crystal & symmetry & experimental value & functional & remark & formation energy [eV per atom] \\
\hline
Al4BSb5 & R3m & - & PET-OMAD-S (machine-learned potential) & - & 0.09 \\
YIrCoSi$_2$ & I-4m2 & - & HSE06 & - & -0.99 \\
ScCu$_2$ & P6/mmm & - & rSCAN & doubtful: it includes the strain energy of another functional's geometry & -0.20 \\
Sn2HfSiO6 & R3 & - & r2SCAN+rVV10 & - & -2.49 \\
Hf2PdAl3 & R-3m & - & rev-vdW-DF2 & - & -0.67 \\
SbAsP$_6$ & R3 & - & LDA & doubtful: it includes the strain energy of another functional's geometry & 0.11 \\
Hf$_3$Nb$_3$Pd$_2$ & Immm & - & LDA & doubtful: it includes the strain energy of another functional's geometry & -0.22 \\
ScCuAg & I4mm & - & LDA & - & -0.28 \\
ordered SbSeI$_{0.25}$Cl$_{0.75}$ & Cm & - & rVV10 & - & -0.58 \\
Zr$_2$TiC$_3$ & I4/mmm & - & MS0 & - & -0.83 \\
CaScB$_4$ & P6/mmm & - & optB88-vdW & - & -0.58 \\
Li2SrGeSe2S2 & Fmm2 & - & r2SCAN & - & -1.38 \\
LaLuZrGa$_2$ & I-4m2 & - & r2SCAN+SOC & - & -0.48 \\
Pb3CdSTe3 & R3m & - & PBEsol & - & -0.38 \\
ordered RbBa$_{0.5}$Sr$_{0.5}$I$_3$ & R3 & - & r2SCAN+D4 & doubtful: it includes the strain energy of another functional's geometry & -2.09 \\
ScYSe$_3$ & P2$_1$/m & - & r2SCAN & - & -2.04 \\
CuGeTe & Pmn2$_1$ & - & WC & - & 0.04 \\
Ta$_4$Nb$_3$Ti & P4/mmm & - & r2SCAN & - & 0.03 \\
AgAuCuTaTe$_4$ & P222 & - & r2SCAN+SOC & doubtful: it includes the strain energy of another functional's geometry & -0.29 \\
Mg$_5$HgO$_6$ & P-3m1 & - & r2SCAN & - & -2.47 \\
SrHfCu$_4$Al$_2$ & P-6m2 & - & SOGGA11 & - & -0.24 \\
Ga$_2$S$_2$Se & Imm2 & - & PBEsol & - & -0.63 \\
rock-salt ScP & Fm-3m & formation enthalpy -343 kJ/mol (298 K, Knudsen effusion at 1767-2209 K) & PET-OMat-S (machine-learned potential) & - & -1.50 \\
CaZn$_2$AlSi & I-4m2 & - & r2SCAN & - & -0.30 \\
Ti$_3$AlC$_2$N$_2$ & P3m1 & - & r2SCAN & - & -1.15 \\
CuAuSn & I4/mmm & - & PBEsol & - & -0.13 \\
RbICl$_2$ & P6$_3$/mmc & RbICl2 (Pnma): formation enthalpy -491.3 kJ/mol (powder, reaction calorimetry with aqueous silver nitrate) & PBEsol & - & -1.21 \\
Ni2CoIn3 & Cmmm & - & PBEsol & - & -0.12 \\
Ti$_2$N$_2$O & C2/m & - & MACE-MPA-0 (machine-learned potential) & - & -1.96 \\
hexagonal AgHf4N2S & P-6m2 & - & HSE06 & - & -1.24 \\
NbRuN$_2$ & Pmc2$_1$ & - & r2SCAN & - & -0.41 \\
ordered In$_{0.8}$Ga$_{0.2}$N & I-4 & - & PBEsol & doubtful: two programs disagree under PBEsol & -0.09 \\